Computed values

Within DFT-PBE, cubic BaTiO3 (Pm-3m) (+1.5% biaxial strain in the (110) plane) is found to have an energy difference ΔE with respect to the unstrained lattice of 6.151 meV/atom and an average of the two in-plane principal stresses (tension taken as positive) of 4.886 GPa.
Within PBE+SOC, LaAgO2 (R-3m) is found to have a calculated minimum direct band gap of 3.067 eV.
RuPdZnPb (P4mm) (+0.8% biaxial strain in the (001) plane) was studied in PET-MAD-S 1.6 (machine-learned potential), where its volume equals 16.5 A^3/atom.
Within DFT-r2SCAN, delta-TiH2 (Fm-3m) (-1.5% biaxial strain in the (110) plane) is found to have a calculated energy band gap of 0.00 eV. Experimentally, unstrained TiH2 (Fm-3m) has a band gap of 0 eV (metallic, no gap).
Within DFT-PBE, PdCd3 (Pm-3m) is found to have an average electron speed at the Fermi level of 11.39 10⁵ m/s, a G_Hill of 23.46 GPa, an isotropic Young's modulus in the Voigt–Reuss–Hill (VRH) scheme of 64.30 GPa, an elastic tensor component C11 of 97.83 GPa, an elastic tensor component C12 of 74.91 GPa and an elastic tensor component C44 of 37.76 GPa.
Within LDA (VWN), CeAu4Si2 (Cmmm) (+3% biaxial strain in the (100) plane) (remark: doubtful) is found to have a DOS within ~0.2 eV of EF of 1.254 states/eV per atom and a spin polarization P close to the Fermi level of 67.67 %.
A sheet of TlI was studied in MACE-MPA-0 (machine-learned potential) (remark: without LO-TO splitting), where its highest phonon wavenumber at q = 0 (without LO–TO splitting) equals 92 1/cm.
Within DFT-PBEsol, CdHg2S3 (Imm2) is found to have a compression modulus of 61 GPa.
SrTiO3 (Amm2) (+2% biaxial strain in the (010) plane, other dimensions held) was studied in HSEsol, where its calculated minimum direct band gap equals 4.162 eV. In the lab, unstrained SrTiO3 (perovskite, Pm-3m) shows a smallest direct gap of 3.75 eV (ellipsometry).
Within DFT-PBE, CuAu-I ordered InGaAs2 (P-4m2) is found to have a compression modulus of 54 GPa.
Within LAK, a sheet of PTeAsSe2 (+1.5% uniaxial strain in its plane, at right angles to a shortest lattice vector) (remark: doubtful: the k-points may have missed a band edge, or a crossing of bands) is found to have a valence band maximum below the vacuum level of 4.65 eV.
Within DFT-PBEsol, ZrHfN2 (P4/mmm) is found to have a mass density of 10.69 g/cm³, a mean nearest-neighbour distance of 2.260 Å, a unit cell dimension a of 3.197 Å, a unit-cell edge length c of 4.526 Å and an average distance from the Hf site to its 6 nearest neighbors of 2.261 Å.
ZnSnO3 (P2/c) was studied in DFT-PBE (remark: without LO-TO splitting), where its highest phonon wavenumber at q = 0 (without LO–TO splitting) equals 651 1/cm.
Cd4SnSiO8 (I-4) (-1.5% uniaxial strain along [001]) was studied in HSE06@PBE, where its calculated energy band gap equals 2.47 eV.
Within HSE06@PBE, Ca2OTe (R-3m) is found to have a calculated minimum direct band gap of 1.308 eV.
Within DFT-PBE, KBiTe2 (R-3m) (-0.8% biaxial strain in the (0001) plane) is found to have a me* of 0.15 mₑ.
In3GaSe3S (P3m1) was studied in SevenNet-0+D3(BJ) (machine-learned potential), where its formation energy per atom equals -0.53 eV atom⁻¹.
Ga4AlPAs4 (I-4m2) was studied in PBE0, where its calculated minimum direct band gap equals 2.355 eV.
CoCu (Pmmn) was studied in PET-OMat-S (machine-learned potential), where its G_Hill equals 67.75 GPa, its isotropic Young's modulus in the Voigt–Reuss–Hill (VRH) scheme equals 178.9 GPa, its Voigt-Reuss-Hill Poisson ratio ν_VRH equals 0.320, its polycrystalline longitudinal elastic wave velocity vl equals 5.345 km s⁻¹, its isotropic aggregate VS equals 2.748 km s⁻¹ and its ΘD (elastic) equals 407.9 K.
Sr4ScNbO8 (C2/m) was studied in SevenNet-l3i5 (machine-learned potential), where its formation energy per atom equals -2.96 eV atom⁻¹.
Within PET-OMAD-S (machine-learned potential), LiIn5Se8 (F-43m) (remark: without LO-TO splitting) is found to have a highest phonon wavenumber at q = 0 (without LO–TO splitting) of 265 1/cm.
GeSi3 (R3m) was studied in DFT-PBEsol, where its unit cell dimension a equals 3.880 Å, its unit-cell edge length c equals 19.00 Å, its mass density equals 3.155 g/cm³ and its mean nearest-neighbour distance equals 2.363 Å.
Within DFT-PBE, a sheet of PbSe is found to have a me* of 0.12 mₑ.
Within DFT-PBE, orthorhombic NiSi (Pnma) (-2% biaxial strain in the (001) plane) is found to have a volume of 12.0 A^3/atom. Experiment gives unstrained NiSi (Pnma) a volume of 12.09 Å³/atom (diffraction).
Li3Au (Fm-3m) was studied in PW91 (remark: without LO-TO splitting), where its highest phonon wavenumber at q = 0 (without LO–TO splitting) equals 362 1/cm.
fluorite-type SnO2 was studied in DFT-r2SCAN (remark: doubtful), where its structural energy difference relative to the P3221 form equals -150.9 meV/atom.
MnPt3 (P4/mmm) was studied in SCAN (remark: not the ground state), where its DOS within ~0.4 eV of EF equals 0.744 states/eV per atom and its largest single-site spin moment (m_max) equals 4.035 Bohr magnetons. Measurements on MnPt3 (Cu3Au type, Pm-3m) find an ordered moment of 3.6 μB (for Mn, 77 K, atomically ordered).
Within PET-OMat-S+D3(BJ) (machine-learned potential), WMoS3Se (P3m1) (-4.5% uniaxial strain along [0001]) is found to have an energy difference ΔE with respect to the unstrained lattice of 8.156 meV/atom and a tension-positive uniaxial stress of -3.553 GPa.
Within MACE-MPA-0 (machine-learned potential), TaNbCo6 (P4/mmm) (+1.6% biaxial strain in the (001) plane) is found to have an energy difference ΔE with respect to the unstrained lattice of 5.980 meV/atom and an average of the two in-plane principal stresses (tension taken as positive) of 4.701 GPa.
Ge2Si (I-4m2) (-1% biaxial strain in the (001) plane) was studied in GFN1-xTB (tight binding), where its softest optical mode frequency at q = 0 (negative if unstable) equals 67.63 1/cm.
Within DFT-PBEsol, La2I3Br3 (P-6) is found to have a unit cell dimension a of 8.281 Å, a unit-cell edge length c of 4.538 Å, a mass density of 5.535 g/cm³, a mean nearest-neighbour distance of 3.163 Å, a shortest bond length from I to its first coordination sphere of 3.266 Å and a longest I–X distance (X = first-shell neighbor) of 4.068 Å.
Within B3LYP, AlB2P2As (P3m1) is found to have a calculated minimum direct band gap of 2.804 eV.